Calculated properties

Calculations on K4BeP2 in R-3m with r²SCAN+rVV10 yield a mean atomic volume of 32 A^3/atom. In experiments on K4BeP2 (R-3m), the volume is 32.36 Å³/atom (diffraction). With r²SCAN, we obtain for AmOS in Cmce a mean atomic volume of 18 A^3/atom.